DFT results

| compound | symmetry | system | theory | remark | result | experiment |
|---|---|---|---|---|---|---|
| NbSn2S3Se3 | P3m1, No. 156 | - | PBE+D3(BJ) | - | density of states N(E) averaged over approximately EF ± 0.2 eV 0.256 states/eV per atom | - |
| Na5LiS6 | Amm2, No. 38 | - | r2SCAN | - | E_form -1.0 eV per atom | - |
| FeCoNi | I4mm | - | PBE | - | density of states N(E) averaged over approximately EF ± 0.2 eV 1.108 states/eV per atom; ⟨vF⟩ 2.665 10⁵ m/s; degree of spin polarisation around EF -65.84 %; max. atomic spin moment ms 2.537 μ_B | - |
| 2H-GaAs | - | P = 2 GPa | GFN1-xTB (tight binding) | without LO-TO splitting | top zone-centre optical mode 231 cm-1 | GaAs (P63mc): highest zone-centre phonon = 267 cm⁻¹ (nanostructure, Raman scattering at room temperature) |
| Pb2HfTiO6 | Pmm2 | +0.8% biaxial strain in the (001) plane | MACE-MPA-0 (machine-learned potential) | - | elastic strain energy 1.117 meV/atom; ⟨σ∥⟩ (tension positive) 1.638 GPa | - |
| ordered Ba0.5Ca0.5WS3 | P4/mmm, No. 123 | - | LDA | doubtful: it includes the strain energy of another functional's geometry | E_form -1.1 eV per atom | - |
| CrNiSe2 | P-3m1, No. 164 | P = 2.5 GPa | r2SCAN | - | density of states N(E) averaged over approximately EF ± 0.2 eV 0.286 states/eV per atom; ⟨vF⟩ 3.717 10⁵ m/s; degree of spin polarisation around EF 93.67 %; max. atomic spin moment ms 3.158 μ_B | - |
| La2NiTiO6 | P4/mmm, No. 123 | - | PBEsol | - | E_form -2.9 eV per atom | - |
| LiYNCl | R3m, No. 160 | - | HSE06@PBE | - | computed direct gap Eg,dir 4.777 eV | - |
| PdTeSe | P3m1, No. 156 | biaxially strained by +2% in the (11-20) plane | PBE+D3(BJ) | - | ε⊥ (normal to the (11-20) plane) -2.093 % | - |
| ordered Hf0.75Zr0.25O2 | P-4m2, No. 115 | biaxially strained by +3% in the (110) plane | GLLB-SC | - | computed electronic band gap 7.3 eV | - |
| MoSSe | - | two-dimensional structure | HSEsol | - | computed electronic band gap 2.1 eV | - |